DFT results

compound; space group; functional; elastic constant C33 [GPa]; elastic constant C44 [GPa]; elastic constant C66 [GPa]; experiment
PdCrO2; R-3m; optB88-vdW; 497; 47.6; 62.2; -
pyrite iron disulfide; -; rev-vdW-DF2; 415; 116; 116; C44 109.4 GPa (cubic, single crystal)
BaMn2P2; I4/mmm; r²SCAN+D3; 93.7; 32.2; 44.1; -
tetragonal TiBe12 (titanium beryllide); I4/mmm, no. 139; DFT (PBEsol); 299; 131; 118; -
NaCl-type potassium bromide; -; BLYP; 26.1; 5.5; 5.5; C44 5.1 GPa (cubic, single crystal, 298 K)
wurtzite beryllium oxide; P6_3mc, no. 186; PBE0; 502; 149; 168; C33 491.6 GPa (wurtzite, 298 K, ultrasonic), C44 147.7 GPa (single crystal, 300 K), C66 152 GPa (single crystal)
scheelite-type barium tungstate; I4_1/a, no. 88; DFT (PBEsol); 83.3; 27.0; 35.7; -
LiF (lithium fluoride); -; r²SCAN0; 147; 70.9; 70.9; C44 63.64 GPa (NaCl type, single crystal, 298 K)
wurtzite copper hydride; -; r²SCAN+rVV10; 173; 37.7; 36.6; -
cubic Bi12SiO20 (bismuth silicon oxide); I23, no. 197; vdW-DF3-opt2; 128; 26.6; 26.6; C44 24.7 GPa
RTP (rubidium titanyl phosphate); -; optB86b-vdW; 162; 53.7; 44.8; -
PbFeO(BO3); Pnma; r²SCAN0; 122; 76.9; 55.3; -